ordered ZrSnS2Te1.5Se0.5, free-standing 2D crystal; DFT (PBE); calculated E_gap 0.0 eV
Ca3CdO4 [P4/mmm]; DFT (PBEsol); unit-cell parameter a 3.361 Å; unit-cell parameter c 9.454 Å; theoretical density 4.612 g/cm³; mean nearest-neighbour distance 2.348 Å; minimum nearest-neighbour distance 2.319 Å
ScGaAl2O6 [R3], In substituting for Ga, 1 in 4; hybrid DFT (HSE06); calculated largest Eg near the Fermi energy 6.095 eV; calculated HOMO-LUMO energy gap ΔEHL 6.095 eV
Ti2AlN [P63/mmc]; DFT (PBEsol); unit-cell parameter a 2.965 Å; unit-cell parameter c 13.52 Å; theoretical density 4.411 g/cm³; mean nearest-neighbour distance 2.250 Å; minimum nearest-neighbour distance 2.062 Å [measured: a = 2.991, c = 13.619 Å (H phase), density = 4.29 g/cm³ (H phase, from X-ray lattice parameters)]
trigonal MoSTe [#156], free-standing 2D crystal, 1 layer thick; PBE+D3(BJ); E_f -0.5 eV per atom
cubic Lu-In compound LuIn3 [#221]; DFT (PBE) (remark: doubtful: it includes the strain energy of another functional's geometry); E_f -0.3 eV per atom
orthorhombic ZrP2 (zirconium diphosphide) [#62]; PET-MAD-S 1.6 (machine-learned potential); mean atomic volume 17 Å3/atom [measured: volume = 16.69 Å³/atom (diffraction)]
orthorhombic LaRhO3 (lanthanum rhodate) [#62], (001)-oriented surface, thickness t = 5.4 Å; DFT (PBEsol); ionization potential 4.4 eV
Mg2SnBr6 [C2/m], sheet, 1 layer; PBE0@PBE; ionization potential 7.2 eV
trigonal NbSSe [#164], free-standing 2D crystal, 2 monolayers; PBE+D3(BJ); work function Φ 5.6 eV
trigonal rhodium silicide (Rh3Si2) [#164], (0001)-oriented surface, thickness t = 10.1 Å; WC (remark: doubtful: it includes the strain energy of another functional's geometry); surface energy σ 1.9 J/m^2
orthorhombic hafnium tin oxide (HfSnO4) [#31]; SCAN (remark: doubtful: it includes the strain energy of another functional's geometry); E_f -2.9 eV per atom
rhombohedral PbSnSSe (11-20) surface [#160], thickness t = 6.3 Å; MACE-MPA-0 (machine-learned potential); surface energy σ 0.3 J/m^2
rhombohedral GaP (gallium(III) phosphide) [#166], (11-20)-oriented surface, thickness t = 5.8 Å; DFT (PBE); surface energy σ 0.8 J/m^2 [measured: GaP (zinc-blende, F-43m): surface energy = 1.9 J/m² ((110) face)]
Ta5NbC6 [Pmmm]; DFT (LDA) (remark: doubtful: it includes the strain energy of another functional's geometry); E_f -0.7 eV per atom
orthorhombic Si3GeSn2 (100) surface [#44], 4.1 Å slab, dangling bonds saturated with H; DFT (PBE); ionization potential 4.8 eV